C8H4N2O2 (P21/c): calculated and measured properties

### Volume
| source | value | notes |
|---|---|---|
| r2SCAN+D3(BJ) | 10.53 Å³/atom | calculated |
| r2SCAN+rVV10 | 9.74 Å³/atom | calculated |
| HSE06+D3 | 10.79 Å³/atom | calculated |
| rVV10 | 10.49 Å³/atom | calculated |
| experiment | 10.21 Å³/atom | 173 K, diffraction |